Relaxed structures from a DFT study of Ga on Sb's site in Sb2S3 (Pnma)

They can include metastable forms and reference structures, such as a clean host or a free molecule. Learned potentials proposed many of the starting structures, and made any amorphous part.

A periodic cell (GaS72Sb47, charge -1, atomic moments summing to 0.6 μB), relaxed in r2SCAN+rVV10:
120
Lattice="0 11.4668 -11.2231 0 -11.4668 -11.2231 -11.522 0 -11.2231" pbc="T T T"
S -11.518 -0.514 -29.82
Sb -11.513 3.204 -29.669
Sb -9.596 -1.18 -28.081
Sb -11.519 -4.572 -27.305
S -11.514 1.427 -27.008
S -7.683 1.419 -27.013
S -11.517 -2.305 -26.315
S -7.672 -2.305 -26.319
Sb -9.592 2.514 -25.739
S -9.593 -5.215 -25.553
S -9.601 6.25 -25.546
S -9.59 0.502 -24.213
S -5.733 0.495 -24.215
Sb -9.591 -3.188 -24.042
Sb -5.755 -3.198 -24.035
S -11.511 -7.894 -23.51
S -11.514 3.425 -23.453
S -7.666 3.424 -23.457
S -11.516 -4.259 -22.763
S -7.673 -4.291 -22.772
S -11.519 7.186 -22.759
S -7.685 7.174 -22.767
Ga -11.513 -10.076 -22.608
Sb -11.515 1.163 -22.464
Sb -7.626 1.161 -22.48
Sb -3.712 1.161 -22.449
Sb -9.635 -6.929 -21.77
Sb -9.583 4.542 -21.689
Sb -5.727 4.555 -21.665
S -9.591 -1.451 -21.393
S -5.754 -1.454 -21.394
S -1.917 -1.421 -21.394
S -9.598 10.045 -21.395
S -9.672 -9.196 -20.777
S -1.835 2.269 -20.779
S -9.59 2.283 -20.702
S -5.744 2.291 -20.69
Sb -11.516 -2.552 -20.143
Sb -7.67 -2.556 -20.135
Sb -3.821 -2.549 -20.146
Sb -7.691 8.919 -20.145
Sb -11.517 8.953 -20.144
S -11.513 -6.254 -19.97
S -3.83 -6.257 -19.934
S -7.662 -6.246 -19.941
S -11.513 5.21 -19.944
S -7.675 5.21 -19.935
S -3.84 5.222 -19.942
S -11.516 -0.53 -18.615
S -7.673 -0.534 -18.612
S -3.837 -0.535 -18.609
S -7.677 10.934 -18.61
Sb -7.689 -8.271 -18.463
Sb -3.815 3.198 -18.462
Sb -11.511 3.195 -18.416
Sb -7.668 3.183 -18.419
S -9.599 -3.452 -17.843
S -5.76 -3.454 -17.84
S -1.915 -3.45 -17.84
S -9.6 8.018 -17.841
S -5.754 8.015 -17.842
S -9.602 -7.18 -17.167
S -5.761 -7.209 -17.154
S -1.912 -7.183 -17.151
S -9.592 4.284 -17.152
S -5.744 4.26 -17.155
S -1.904 4.288 -17.166
Sb -9.599 -1.184 -16.861
Sb -5.759 -1.185 -16.856
Sb -1.918 -1.181 -16.857
Sb -5.755 10.284 -16.858
Sb -11.52 -4.572 -16.077
Sb -7.677 -4.575 -16.086
Sb -3.838 -4.573 -16.084
Sb -7.68 6.896 -16.086
Sb -3.839 6.893 -16.088
S -3.832 -10.058 -15.778
S -11.514 1.417 -15.776
S -7.673 1.409 -15.778
S -3.824 1.419 -15.789
S -11.518 -2.3 -15.098
S -7.681 -2.307 -15.098
S -3.84 -2.307 -15.094
S -3.833 9.162 -15.101
Sb -5.753 -8.969 -14.52
Sb -1.904 -8.968 -14.485
Sb -9.604 2.499 -14.484
Sb -5.756 2.498 -14.52
Sb -1.917 2.514 -14.516
S -5.76 -5.225 -14.328
S -1.92 -5.216 -14.329
S -5.755 6.244 -14.33
S -1.916 6.251 -14.323
S -5.776 0.497 -12.99
S -1.917 0.503 -12.99
S -1.818 -10.934 -12.92
S -9.689 0.532 -12.921
Sb -9.602 -3.187 -12.806
Sb -5.76 -3.199 -12.811
Sb -1.922 -3.188 -12.818
Sb -1.914 8.281 -12.806
S -3.821 -8.045 -12.234
S -7.684 3.422 -12.234
S -3.839 3.425 -12.234
S -3.839 -4.291 -11.549
S -3.83 7.175 -11.544
Sb -3.88 1.163 -11.255
Sb -7.795 1.161 -11.226
Sb -1.868 -6.93 -10.547
Sb -1.92 4.542 -10.465
Sb -5.776 4.555 -10.441
S -5.759 -1.454 -10.17
S -1.92 -1.451 -10.17
S -5.763 2.29 -9.468
S -1.915 2.283 -9.479
Sb -3.84 -2.556 -8.911
S -3.838 -0.533 -7.39
Sb -3.834 3.183 -7.195
S -1.915 -3.452 -6.622
Sb -1.914 -1.184 -5.638

A periodic cell (GaS36Sb23), relaxed in r2SCAN+rVV10:
60
Lattice="0 0 -11.2231 0 -11.4668 0 -11.522 0 0" pbc="T T T"
Sb -7.874 -10.264 -11.109
Sb -1.909 -6.916 -10.551
Sb -5.765 -6.955 -10.464
Sb -9.629 -6.864 -10.521
S -5.783 -1.474 -10.161
S -9.618 -1.43 -10.151
S -1.951 -1.44 -10.166
S -1.671 -9.3 -9.777
S -9.747 -9.172 -9.593
S -5.828 -9.203 -9.445
Sb -7.71 -2.567 -8.913
Sb -3.848 -2.582 -8.921
Sb -0.02 -2.543 -8.909
S -3.808 -6.377 -8.734
S -7.728 -6.271 -8.709
S -0.038 -6.255 -8.742
S -7.686 -0.558 -7.369
S -3.85 -0.577 -7.376
S -0.012 -0.538 -7.366
Sb -7.732 -8.302 -7.258
Sb -3.865 -8.361 -7.158
Sb -0.018 -8.264 -7.191
S -9.604 -3.475 -6.602
S -5.766 -3.475 -6.6
S -1.913 -3.474 -6.599
S -5.772 -7.275 -5.963
S -9.633 -7.2 -5.917
S -1.952 -7.193 -5.91
Sb -9.6 -1.205 -5.631
Sb -5.761 -1.208 -5.623
Sb -1.927 -1.202 -5.633
Sb -7.67 -4.58 -4.853
Sb -11.508 -4.565 -4.837
Sb -3.827 -4.57 -4.84
S -3.894 -10.079 -4.565
S -0.072 -10.013 -4.568
S -7.807 -10.142 -4.444
S -7.677 -2.316 -3.872
S -3.853 -2.306 -3.86
S 0 -2.302 -3.852
Sb -2.006 -8.895 -3.376
Sb -9.693 -8.933 -3.25
Sb -5.854 -9.039 -3.227
S -9.587 -5.195 -3.089
S -5.756 -5.242 -3.096
S -1.922 -5.181 -3.089
S -5.791 -11.02 -1.732
S -1.877 -10.879 -1.715
Sb -9.575 -3.173 -1.574
Sb -5.745 -3.223 -1.574
Sb -1.917 -3.157 -1.566
S -9.936 -10.844 -1.525
S -0.026 -7.676 -1.217
S -7.722 -8.053 -1.001
S -3.909 -8.05 -1
Ga -0.215 -9.773 -0.414
S -7.669 -4.312 -0.304
S -3.813 -4.315 -0.308
S -11.505 -4.23 -0.294
Sb -3.86 -10.346 -0.058

A periodic cell (GaS72Sb47), relaxed in r2SCAN+rVV10:
120
Lattice="0 11.4668 -11.2231 0 -11.4668 -11.2231 -11.522 0 -11.2231" pbc="T T T"
Sb -9.617 -1.16 -28.075
S -7.733 1.447 -27.011
S -7.689 -2.293 -26.315
Sb -9.632 2.532 -25.71
S -9.607 -5.185 -25.547
S -9.616 6.28 -25.538
S -9.631 0.524 -24.194
S -5.772 0.518 -24.231
Sb -5.77 -3.189 -24.035
Sb -9.611 -3.147 -24.041
S -7.686 3.438 -23.442
S -7.698 -4.262 -22.764
S -7.711 7.173 -22.748
Sb -7.656 1.175 -22.459
Sb -3.761 1.173 -22.505
Sb -9.623 -6.825 -21.754
Sb -5.711 4.544 -21.684
Sb -9.595 4.564 -21.68
S -9.615 -1.421 -21.395
S -5.768 -1.422 -21.391
S -1.931 -1.409 -21.4
S -9.608 10.044 -21.381
S -1.643 2.187 -21.059
S -9.753 -9.138 -20.842
S -9.597 2.306 -20.674
S -5.746 2.282 -20.698
Sb -7.688 -2.52 -20.133
Sb -3.838 -2.522 -20.145
Sb -7.699 8.925 -20.129
S -3.764 5.114 -19.971
S -7.731 -6.242 -19.944
S -3.877 -6.246 -19.93
S -7.675 5.213 -19.927
S -7.699 -0.498 -18.611
S -3.849 -0.512 -18.603
S -0.015 -0.502 -18.592
S -7.701 10.947 -18.603
Sb -7.68 3.183 -18.472
Sb -7.734 -8.263 -18.435
Sb -0.024 3.249 -18.384
Sb -3.824 3.161 -18.342
S -9.62 -3.424 -17.845
S -5.784 -3.423 -17.842
S -1.934 -3.432 -17.831
S -9.62 8.031 -17.824
S -5.771 8.034 -17.835
S -5.822 -7.199 -17.172
S -1.958 -7.19 -17.166
S -5.727 4.252 -17.167
S -9.656 -7.143 -17.149
S -9.59 4.264 -17.145
S -1.928 4.334 -17.113
Sb -9.611 -1.155 -16.873
Sb -1.94 -1.159 -16.856
Sb -5.768 10.3 -16.858
Sb -5.779 -1.161 -16.849
Sb -0.02 -4.551 -16.074
Sb -7.698 -4.545 -16.084
Sb -3.854 -4.547 -16.081
Sb -7.704 6.908 -16.072
Sb -3.849 6.919 -16.065
S -3.879 -10.042 -15.796
S -3.85 1.46 -15.778
S -0.033 1.458 -15.772
S -7.75 1.358 -15.666
S -7.694 -2.278 -15.106
S -3.877 -2.282 -15.098
S -0.018 -2.289 -15.083
S -3.854 9.188 -15.088
Sb -1.977 -8.846 -14.644
Sb -5.807 -8.938 -14.524
Sb -1.946 2.545 -14.493
Sb -9.652 2.577 -14.525
Sb -5.81 2.481 -14.441
S -5.787 -5.21 -14.331
S -1.955 -5.178 -14.328
S -5.768 6.251 -14.319
S -1.928 6.277 -14.311
S -1.849 -10.842 -12.989
S -5.788 0.485 -12.955
S -1.952 0.525 -12.97
Sb -9.625 -3.17 -12.783
Sb -5.797 -3.2 -12.795
Sb -1.964 -3.146 -12.809
S -9.918 0.654 -12.771
Sb -1.935 8.302 -12.792
S -0.013 -7.626 -12.477
S -3.868 -8.01 -12.251
S -7.718 3.44 -12.221
S -3.883 3.428 -12.205
S -0.02 3.443 -12.197
Ga -0.198 -9.732 -11.696
S -3.859 -4.286 -11.54
S -0.026 -4.203 -11.537
S -3.846 7.193 -11.531
S -0.013 7.198 -11.528
Sb -3.947 1.142 -11.26
Sb -0.044 1.174 -11.219
Sb -7.922 1.23 -11.106
Sb -1.881 -6.87 -10.603
Sb -5.79 4.568 -10.458
Sb -1.934 4.556 -10.447
S -5.779 -1.451 -10.16
S -1.952 -1.433 -10.166
S -5.831 2.31 -9.45
S -1.937 2.309 -9.442
Sb -3.858 -2.547 -8.898
Sb -0.014 -2.528 -8.923
Sb -0.014 8.96 -8.911
S -0.034 -6.245 -8.762
S -0.009 5.233 -8.706
S -3.862 -0.517 -7.389
S -0.022 -0.502 -7.395
Sb -3.888 3.18 -7.23
Sb -0.008 3.192 -7.216
S -1.931 -3.427 -6.61
Sb -1.93 -1.158 -5.642
Sb -0.009 -4.534 -4.836
S -0.034 1.475 -4.581
S -0.016 -2.266 -3.864

A periodic cell (GaS72Sb47), relaxed in r2SCAN+rVV10:
120
Lattice="0 11.4668 -11.2231 0 -11.4668 -11.2231 -11.522 0 -11.2231" pbc="T T T"
S -11.5 -0.499 -29.812
Sb -11.502 3.24 -29.599
Sb -9.589 -1.158 -28.07
Sb -11.514 -4.548 -27.296
S -11.517 1.462 -26.996
S -7.686 1.451 -27.014
S -11.506 -2.287 -26.304
S -7.653 -2.29 -26.311
Sb -9.588 2.537 -25.709
S -9.568 -5.186 -25.545
S -9.577 6.287 -25.534
S -5.72 0.53 -24.25
S -9.584 0.527 -24.204
Sb -5.733 -3.187 -24.035
Sb -9.574 -3.148 -24.04
S -11.484 -7.641 -23.701
S -7.64 3.447 -23.452
S -11.481 3.444 -23.429
S -7.663 -4.261 -22.76
S -11.507 -4.211 -22.758
S -11.49 7.202 -22.746
S -7.665 7.18 -22.744
Sb -7.601 1.186 -22.47
Sb -3.737 1.167 -22.531
Sb -11.511 1.181 -22.441
Sb -9.536 -6.809 -21.695
Sb -5.635 4.539 -21.682
Sb -9.505 4.57 -21.672
S -9.577 -1.415 -21.393
S -5.728 -1.41 -21.392
S -1.89 -1.401 -21.403
S -9.568 10.048 -21.376
S -1.554 2.155 -21.09
S -9.622 -9.089 -20.732
S -9.536 2.309 -20.675
S -5.698 2.274 -20.707
Sb -3.796 -2.513 -20.151
Sb -11.498 -2.525 -20.145
Sb -7.65 -2.509 -20.135
Sb -7.665 8.926 -20.122
Sb -11.497 8.965 -20.135
S -11.517 -6.253 -19.974
S -3.708 5.099 -19.971
S -7.653 -6.198 -19.927
S -3.799 -6.245 -19.932
S -11.462 5.237 -19.917
S -7.614 5.217 -19.918
S -11.51 -0.499 -18.616
S -7.661 -0.492 -18.607
S -3.813 -0.509 -18.601
S -7.666 10.954 -18.601
Sb -7.689 -8.256 -18.476
Sb -7.63 3.188 -18.462
Sb -11.464 3.188 -18.443
Sb -3.778 3.162 -18.336
S -9.585 -3.42 -17.847
S -5.745 -3.424 -17.839
S -1.894 -3.43 -17.829
S -9.583 8.035 -17.822
S -5.735 8.035 -17.834
S -9.613 -7.151 -17.157
S -5.752 -7.182 -17.173
S -1.893 -7.19 -17.157
S -5.678 4.25 -17.155
S -9.534 4.261 -17.136
S -1.894 4.337 -17.105
Sb -9.579 -1.153 -16.873
Sb -1.911 -1.155 -16.855
Sb -5.739 10.299 -16.857
Sb -5.745 -1.163 -16.842
Sb -11.495 -4.533 -16.056
Sb -7.663 -4.546 -16.083
Sb -3.828 -4.546 -16.08
Sb -7.677 6.912 -16.072
Sb -3.818 6.924 -16.06
S -3.844 -10.027 -15.832
S -11.51 1.482 -15.8
S -3.813 1.456 -15.772
S -7.705 1.347 -15.642
S -11.497 -2.265 -15.084
S -7.66 -2.279 -15.108
S -3.84 -2.28 -15.095
S -3.818 9.192 -15.081
Sb -1.942 -8.823 -14.686
Sb -5.768 -8.918 -14.554
Sb -9.606 2.57 -14.493
Sb -1.902 2.55 -14.5
Sb -5.763 2.472 -14.425
S -5.75 -5.207 -14.331
S -1.914 -5.175 -14.326
S -5.732 6.252 -14.315
S -1.891 6.277 -14.307
S -1.859 -10.854 -13.053
S -1.908 0.531 -12.966
S -5.736 0.485 -12.931
Sb -9.577 -3.167 -12.771
Sb -5.75 -3.193 -12.794
Sb -1.923 -3.147 -12.799
Sb -1.888 8.302 -12.791
S -9.883 0.658 -12.731
S -3.818 -8.005 -12.25
S -7.672 3.446 -12.197
S -3.827 3.432 -12.186
Ga -0.228 -9.767 -11.782
S -3.824 -4.29 -11.54
S -3.807 7.199 -11.529
Sb -3.881 1.136 -11.255
Sb -7.858 1.256 -11.052
Sb -1.796 -6.897 -10.621
Sb -5.688 4.58 -10.464
Sb -1.842 4.557 -10.441
S -5.744 -1.45 -10.155
S -1.918 -1.432 -10.163
S -5.775 2.325 -9.44
S -1.864 2.307 -9.446
Sb -3.827 -2.552 -8.893
S -3.825 -0.52 -7.386
Sb -3.839 3.186 -7.211
S -1.897 -3.427 -6.611
Sb -1.897 -1.162 -5.639

A periodic cell (GaS36Sb23), relaxed in HSE06:
60
Lattice="0 0 -11.2231 0 -11.4668 0 -11.522 0 0" pbc="T T T"
Sb -7.779 -10.3 -11.215
Sb -3.733 -10.296 -11.205
Sb -9.611 -6.892 -10.562
Sb -1.882 -6.89 -10.563
Sb -5.747 -6.979 -10.457
S -5.793 -1.474 -10.133
S -1.972 -1.453 -10.131
S -9.618 -1.438 -10.135
S -9.815 -9.231 -9.74
S -1.695 -9.224 -9.735
S -5.758 -9.197 -9.448
Sb -3.871 -2.553 -8.891
Sb -7.714 -2.544 -8.896
Sb -0.027 -2.508 -8.898
S -11.511 -6.279 -8.78
S -7.723 -6.351 -8.748
S -3.785 -6.357 -8.746
S -7.702 -0.574 -7.347
S -3.86 -0.578 -7.347
S -0.019 -0.551 -7.34
Sb -7.672 -8.304 -7.217
Sb -3.811 -8.308 -7.211
Sb -11.502 -8.226 -7.189
S -9.616 -3.449 -6.575
S -5.773 -3.45 -6.583
S -1.924 -3.449 -6.578
S -5.739 -7.288 -5.979
S -9.579 -7.191 -5.933
S -1.9 -7.191 -5.935
Sb -9.619 -1.199 -5.621
Sb -5.784 -1.209 -5.614
Sb -1.947 -1.2 -5.623
Sb -7.687 -4.552 -4.839
Sb -3.833 -4.552 -4.836
Sb 0.001 -4.541 -4.83
S -7.724 -10.086 -4.491
S -3.81 -10.099 -4.487
S -0.01 -10.004 -4.546
S -7.685 -2.311 -3.872
S -3.861 -2.309 -3.875
S -0.01 -2.304 -3.851
Sb -1.924 -8.95 -3.288
Sb -9.618 -8.941 -3.291
Sb -5.769 -9.056 -3.217
S -9.595 -5.165 -3.099
S -5.761 -5.206 -3.108
S -1.929 -5.16 -3.098
S -5.758 -10.989 -1.703
S -9.799 -10.832 -1.603
S -1.714 -10.836 -1.585
Sb -9.582 -3.179 -1.578
Sb -5.754 -3.234 -1.572
Sb -1.923 -3.174 -1.573
S -11.514 -7.646 -1.221
S -7.659 -8.062 -0.994
S -3.852 -8.061 -0.99
Ga -11.513 -9.708 -0.308
S -7.679 -4.289 -0.315
S -3.823 -4.287 -0.313
S -11.512 -4.206 -0.309

A periodic cell (GaS36Sb23, charge -1, net moment 1 μB), relaxed in HSE06:
60
Lattice="0 0 -11.2231 0 -11.4668 0 -11.522 0 0" pbc="T T T"
Sb -3.748 -10.283 -11.216
Sb -9.637 -6.952 -10.565
Sb -1.869 -6.951 -10.557
Sb -5.751 -6.919 -10.398
S -5.79 -1.468 -10.137
S -9.623 -1.424 -10.138
S -1.957 -1.434 -10.135
S -1.841 -9.175 -9.554
S -9.662 -9.171 -9.55
S -5.758 -9.157 -9.448
Sb -7.718 -2.538 -8.908
Sb -3.86 -2.543 -8.904
Sb -0.024 -2.505 -8.911
S -11.513 -6.264 -8.775
S -7.659 -6.258 -8.728
S -3.84 -6.27 -8.73
S -7.697 -0.576 -7.349
S -3.863 -0.579 -7.349
S -0.016 -0.553 -7.343
Sb -11.502 -8.216 -7.225
Sb -7.668 -8.236 -7.235
Sb -3.813 -8.245 -7.224
S -9.612 -3.444 -6.586
S -5.77 -3.448 -6.581
S -1.924 -3.443 -6.591
S -9.589 -7.173 -5.95
S -5.734 -7.237 -5.931
S -1.894 -7.176 -5.947
Sb -9.623 -1.195 -5.619
Sb -5.783 -1.197 -5.616
Sb -1.942 -1.198 -5.618
Sb -11.518 -4.552 -4.854
Sb -7.681 -4.556 -4.86
Sb -3.834 -4.558 -4.855
S -7.702 -10.075 -4.534
S -3.846 -10.077 -4.53
S -0.011 -10.057 -4.533
S -7.69 -2.315 -3.876
S -3.849 -2.314 -3.879
S -0.009 -2.309 -3.874
Sb -5.776 -9.038 -3.269
Sb -9.617 -9.016 -3.246
Sb -1.926 -9.018 -3.247
S -9.602 -5.17 -3.113
S -5.758 -5.185 -3.12
S -1.918 -5.169 -3.11
S -5.758 -10.964 -1.711
S -9.684 -10.918 -1.658
S -1.833 -10.918 -1.655
Sb -9.587 -3.188 -1.591
Sb -5.753 -3.21 -1.589
Sb -1.918 -3.187 -1.587
S -11.512 -7.894 -1.054
S -7.685 -8.06 -1.006
S -3.828 -8.06 -1.003
S -7.672 -4.272 -0.335
S -3.828 -4.272 -0.332
S -11.511 -4.227 -0.319
Ga -11.515 -10.057 -0.125
Sb -7.758 -10.285 0

A periodic cell (GaS36Sb23, charge -2), relaxed in HSE06:
60
Lattice="0 0 -11.2231 0 -11.4668 0 -11.522 0 0" pbc="T T T"
Ga -0.003 -10.51 -11.019
Sb -9.696 -7.023 -10.631
Sb -1.838 -7.015 -10.617
Sb -5.758 -6.84 -10.322
S -5.782 -1.453 -10.142
S -9.593 -1.426 -10.116
S -1.968 -1.415 -10.116
S -9.523 -9.111 -9.413
S -5.763 -9.094 -9.435
S -1.99 -9.12 -9.43
Sb -7.693 -2.555 -8.909
Sb -3.864 -2.551 -8.917
Sb -0.019 -2.497 -8.914
S -0.004 -6.25 -8.819
S -3.875 -6.158 -8.72
S -7.633 -6.144 -8.719
S -7.675 -0.581 -7.351
S -3.867 -0.581 -7.351
Sb -11.509 -8.182 -7.271
Sb -3.828 -8.156 -7.258
Sb -7.67 -8.147 -7.277
S -0.009 -0.545 -7.349
S -9.603 -3.434 -6.594
S -5.759 -3.445 -6.553
S -1.917 -3.434 -6.595
S -9.615 -7.133 -5.971
S -1.882 -7.133 -5.967
S -5.737 -7.146 -5.884
Sb -9.612 -1.187 -5.62
Sb -5.772 -1.175 -5.613
Sb -1.933 -1.187 -5.621
Sb -11.512 -4.566 -4.85
Sb -7.659 -4.558 -4.871
Sb -3.844 -4.558 -4.873
S -7.687 -10.018 -4.603
S -3.881 -10.02 -4.6
S -0.023 -10.11 -4.518
S -7.695 -2.312 -3.88
S -3.828 -2.311 -3.88
S 0 -2.304 -3.888
Sb -5.786 -8.971 -3.347
Sb -9.616 -9.075 -3.226
Sb -1.951 -9.069 -3.234
S -9.599 -5.169 -3.109
S -5.752 -5.158 -3.118
S -1.905 -5.167 -3.109
S -9.536 -11.027 -1.756
S -1.998 -11.011 -1.754
S -5.768 -10.927 -1.764
Sb -9.584 -3.175 -1.608
Sb -5.744 -3.167 -1.601
Sb -1.903 -3.173 -1.61
S -7.717 -8.054 -1.049
S -3.819 -8.049 -1.042
S 0.001 -8.065 -0.927
S -11.504 -4.217 -0.323
S -7.658 -4.237 -0.35
S -3.825 -4.236 -0.348
Sb -7.744 -10.29 -0.088
Sb -3.783 -10.281 -0.076

A periodic cell (GaS36Sb23, charge -1, net moment 1 μB), relaxed in HSE06 with forces of up to 0.11 eV/Å left:
60
Lattice="0 0 -11.2231 0 -11.4668 0 -11.522 0 0" pbc="T T T"
Sb -9.68 -6.963 -10.596
Sb -1.912 -6.956 -10.557
Sb -5.778 -6.886 -10.378
S -9.616 -1.416 -10.133
S -5.785 -1.445 -10.146
S -1.947 -1.414 -10.13
S -1.864 -9.192 -9.559
S -9.657 -9.153 -9.515
S -5.768 -9.131 -9.444
Sb -7.706 -2.527 -8.912
Sb -3.856 -2.523 -8.906
Sb -0.017 -2.497 -8.905
S -0.027 -6.264 -8.794
S -7.643 -6.206 -8.725
S -3.845 -6.242 -8.73
S -7.685 -0.559 -7.352
S -3.861 -0.558 -7.351
Sb -7.681 -8.209 -7.279
S -0.008 -0.543 -7.344
Sb -11.51 -8.201 -7.234
Sb -3.827 -8.22 -7.212
S -9.603 -3.434 -6.591
S -5.761 -3.439 -6.57
S -1.918 -3.432 -6.597
S -9.602 -7.159 -5.971
S -5.736 -7.213 -5.926
S -1.901 -7.157 -5.944
Sb -9.613 -1.186 -5.625
Sb -5.775 -1.18 -5.622
Sb -1.93 -1.191 -5.619
Sb -11.514 -4.553 -4.854
Sb -7.67 -4.55 -4.864
Sb -3.834 -4.55 -4.86
S -7.709 -10.052 -4.546
S -3.856 -10.052 -4.533
S -0.024 -10.076 -4.527
S -7.687 -2.31 -3.88
S -3.838 -2.306 -3.88
S -0.002 -2.3 -3.885
Sb -5.793 -8.999 -3.283
Sb -1.937 -9.014 -3.251
Sb -9.627 -9.026 -3.242
S -9.598 -5.172 -3.115
S -5.753 -5.171 -3.123
S -1.906 -5.173 -3.113
S -9.675 -10.938 -1.662
S -5.788 -10.947 -1.735
S -1.858 -10.919 -1.657
Sb -9.586 -3.185 -1.603
Sb -5.745 -3.187 -1.596
Sb -1.905 -3.188 -1.602
S -3.836 -8.057 -1.02
S -7.706 -8.049 -1.019
S -11.501 -7.897 -1.04
S -7.662 -4.25 -0.341
S -3.823 -4.252 -0.338
S -11.504 -4.235 -0.321
Ga -0.033 -10.06 -0.073
Sb -7.758 -10.286 -0.04
Sb -3.78 -10.278 -0.016

A periodic cell (GaS36Sb23), relaxed in DD-RSH-CAM:
60
Lattice="0 0 -11.2231 0 -11.4668 0 -11.522 0 0" pbc="T T T"
Sb -7.78 -10.302 -11.214
Sb -3.733 -10.298 -11.204
Sb -9.61 -6.891 -10.563
Sb -1.882 -6.889 -10.564
Sb -5.747 -6.978 -10.457
S -5.795 -1.473 -10.137
S -1.973 -1.451 -10.135
S -9.619 -1.435 -10.139
S -9.812 -9.232 -9.736
S -1.697 -9.225 -9.732
S -5.758 -9.198 -9.446
Sb -3.872 -2.557 -8.892
Sb -7.716 -2.547 -8.898
Sb -0.028 -2.512 -8.9
S -11.511 -6.276 -8.779
S -3.784 -6.354 -8.744
S -7.723 -6.348 -8.746
S -7.702 -0.572 -7.35
S -3.861 -0.577 -7.35
S -0.019 -0.549 -7.342
Sb -7.67 -8.305 -7.214
Sb -3.812 -8.31 -7.207
Sb -11.502 -8.227 -7.187
S -9.615 -3.451 -6.576
S -5.773 -3.452 -6.584
S -1.924 -3.452 -6.579
S -5.738 -7.284 -5.974
S -9.578 -7.189 -5.928
S -1.9 -7.188 -5.93
Sb -9.62 -1.197 -5.62
Sb -5.785 -1.207 -5.613
Sb -1.948 -1.199 -5.622
Sb -7.687 -4.554 -4.84
Sb -3.833 -4.553 -4.837
Sb 0.001 -4.542 -4.831
S -0.011 -10.006 -4.551
S -7.724 -10.088 -4.497
S -3.81 -10.101 -4.493
S -7.685 -2.308 -3.872
S -3.861 -2.307 -3.875
S -0.011 -2.301 -3.851
Sb -9.619 -8.939 -3.293
Sb -1.925 -8.949 -3.29
Sb -5.77 -9.055 -3.218
S -9.595 -5.166 -3.097
S -5.76 -5.208 -3.106
S -1.929 -5.16 -3.096
S -5.757 -10.993 -1.705
S -9.798 -10.838 -1.607
S -1.716 -10.842 -1.588
Sb -9.581 -3.174 -1.577
Sb -5.753 -3.231 -1.57
Sb -1.922 -3.169 -1.572
S -11.514 -7.645 -1.224
S -7.658 -8.061 -0.995
S -3.853 -8.059 -0.992
Ga -11.514 -9.715 -0.303
S -7.678 -4.291 -0.311
S -3.821 -4.288 -0.309
S -11.511 -4.206 -0.305

A periodic cell (GaS36Sb23, charge -1, net moment 1 μB), relaxed in DD-RSH-CAM:
60
Lattice="0 0 -11.2231 0 -11.4668 0 -11.522 0 0" pbc="T T T"
Sb -7.757 -10.287 -11.222
Sb -3.749 -10.285 -11.215
Sb -9.636 -6.951 -10.564
Sb -1.869 -6.949 -10.556
Sb -5.751 -6.918 -10.4
S -5.791 -1.466 -10.141
S -9.625 -1.418 -10.141
S -1.957 -1.428 -10.138
S -9.666 -9.177 -9.551
S -1.836 -9.18 -9.556
S -5.758 -9.16 -9.447
Sb -7.719 -2.541 -8.911
Sb -3.861 -2.547 -8.906
Sb -0.025 -2.507 -8.913
S -11.513 -6.261 -8.773
S -7.659 -6.255 -8.727
S -3.84 -6.268 -8.729
S -7.698 -0.575 -7.351
S -3.863 -0.578 -7.351
S -0.017 -0.551 -7.345
Sb -11.502 -8.217 -7.221
Sb -7.669 -8.238 -7.235
Sb -3.812 -8.248 -7.222
S -5.771 -3.451 -6.582
S -9.612 -3.447 -6.587
S -1.923 -3.446 -6.592
S -9.588 -7.17 -5.946
S -5.733 -7.234 -5.928
S -1.893 -7.174 -5.942
Sb -9.623 -1.195 -5.618
Sb -5.783 -1.197 -5.615
Sb -1.943 -1.197 -5.618
Sb -11.517 -4.553 -4.854
Sb -7.68 -4.556 -4.861
Sb -3.834 -4.558 -4.856
S -7.702 -10.078 -4.539
S -3.848 -10.08 -4.535
S -0.011 -10.061 -4.538
S -7.69 -2.312 -3.874
S -3.849 -2.31 -3.877
S -0.009 -2.305 -3.873
Sb -5.777 -9.036 -3.272
Sb -9.618 -9.014 -3.248
Sb -1.926 -9.017 -3.25
S -9.602 -5.172 -3.111
S -5.758 -5.186 -3.119
S -1.918 -5.17 -3.109
S -5.758 -10.967 -1.713
S -9.69 -10.92 -1.657
S -1.827 -10.918 -1.653
Sb -9.587 -3.184 -1.59
Sb -5.752 -3.206 -1.588
Sb -1.917 -3.182 -1.586
S -11.512 -7.89 -1.056
S -7.685 -8.059 -1.007
S -3.827 -8.059 -1.004
S -7.671 -4.275 -0.332
S -3.826 -4.275 -0.329
S -11.51 -4.229 -0.315
Ga -11.514 -10.058 -0.12
